Computed values

Hg$_{2}$LaKO$_{4}$ in C2/m by r2SCAN meta-GGA -> theoretical band gap 2.99 eV
Nb$_{3}$SnS$_{6}$ in P6$_{3}$22 by r2SCAN meta-GGA -> theoretical band gap 0.00 eV
Ag$_{2}$NaPS$_{4}$ in I$\bar{4}$2m by HSE06 hybrid DFT -> theoretical band gap 2.73 eV
Rh$_{2}$ReLaSi$_{2}$ in Cmmm by r2SCAN meta-GGA -> theoretical band gap 0.00 eV
NiMnTa$_{4}$ in I422, treated as non-magnetic by r2SCAN meta-GGA -> theoretical band gap 0.00 eV
Mo$_{3}$TlO$_{8}$ in P$\bar{3}$m1 by HSE06 hybrid DFT -> theoretical band gap 1.86 eV
Bi2Ge3Te6 in R3m, start: r²SCAN by GW (G0W0 from r2SCAN) -> theoretical band gap 0.51 eV; vs experimental value: Bi2Ge3Te6 (R-3m): band gap 0.24 eV (0 K, intrinsic conductivity against temperature)
LiBS2O8 in Pc by GW (G0W0 from r2SCAN) -> theoretical band gap 10.58 eV
K3VS4 in Cmc21 by DFT (PBE) -> theoretical band gap 1.55 eV
CsZn4As3 in P4/mmm by HSE06 hybrid DFT -> theoretical band gap 0.55 eV
Al$_{2}$CuZr in Cmcm by r2SCAN meta-GGA -> theoretical band gap 0.00 eV
MnBi$_{2}$Se$_{4}$ in C2/m by r2SCAN+rVV10 -> theoretical band gap 1.00 eV
La4BiO4Br in Imma by HSE06 hybrid DFT -> theoretical band gap 2.08 eV
CsH in Pm$\bar{3}$m by GW (G0W0 from HSE06) -> theoretical band gap 5.14 eV; vs experimental value: CsH (Fm-3m): band gap 4.4 eV (at zero pressure)
FeCuS$_{2}$ in P$\bar{4}$2m by r2SCAN meta-GGA -> theoretical band gap 0.59 eV; vs experimental value: FeCuS2 (I-42d): band gap 0.53 eV
LaGeCl$_{7}$ in P$\bar{3}$ by HSEsol -> theoretical band gap 5.98 eV
β-LiAsSe$_{2}$ by HSE06 hybrid DFT -> theoretical band gap 0.87 eV; vs experimental value: band gap 1.11 eV (powder)
CsSb in P3$_{1}$21 by DD-r2SCANH with spin-orbit coupling -> theoretical band gap 1.73 eV; vs experimental value: CsSb (P212121): band gap 0.8 eV
Ba$_{4}$Rb$_{2}$S$_{5}$ in P$\bar{3}$m1 by HSE06 hybrid DFT -> theoretical band gap 3.36 eV
ScYCl$_{3}$ in C2/m by HSEsol -> theoretical band gap 1.18 eV
CrHgPb$_{2}$O$_{6}$ in Cmc2$_{1}$ by HSE06 hybrid DFT -> theoretical band gap 2.59 eV
MgZnTaN3 in C2/m by HSE06 hybrid DFT -> theoretical band gap 2.14 eV
ordered BiGa$_{0.5}$Al$_{0.5}$O$_{3}$ in Cm by r2SCAN+rVV10 -> theoretical band gap 2.53 eV
WN$_{2}$ in P$\bar{6}$m2 by HSE06 hybrid DFT -> theoretical band gap 1.66 eV
tetragonal CuSrO$_{2}$ by DFT (PBE) -> theoretical band gap 0.00 eV; vs experimental value: CuSrO2 (Cmcm): band gap 1.42 eV (single crystal, 300 K, polarized absorption)
KLi2As in R-3m by DD-r2SCANH with spin-orbit coupling -> theoretical band gap 1.55 eV
PaCsS$_{3}$ in P6$_{3}$/mmc by HSE06 hybrid DFT -> theoretical band gap 2.16 eV
BiLi$_{2}$Na in P6$_{3}$/mmc by DFT (PBE) -> theoretical band gap 0.22 eV
As2O3 in P2/c by r2SCAN+D4 -> theoretical band gap 0.63 eV; vs experimental value: As2O3 (monoclinic, P21/c): band gap 4.0 eV
MgSiF$_{6}$ in R$\bar{3}$, start: r²SCAN by GW (G0W0 from r2SCAN) -> theoretical band gap 13.75 eV
Zr$_{2}$HfO$_{5}$Te in Pmmn by HSE06 hybrid DFT -> theoretical band gap 1.39 eV
TaNaO$_{3}$ in R$\bar{3}$ by HSE06 hybrid DFT -> theoretical band gap 6.34 eV; vs experimental value: TaNaO3 (orthorhombic, Pnma): band gap 4.1 eV (direct)